* (H3O)NO3 (space group Pna21): r2SCAN+rVV10 volume 8.7 Å³ per atom; vs experiment: volume 9.20 Å³/atom (diffraction)
* Tl3Bi3PaS8 (space group R-3m, no. 166): r2SCAN+rVV10 volume 28.4 Å³ per atom
* NiAuIn4 (space group P4/mmm): r2SCAN volume 21.5 Å³ per atom
* Rb2PuF6 (space group P-3m1): r2SCAN volume 18.3 Å³ per atom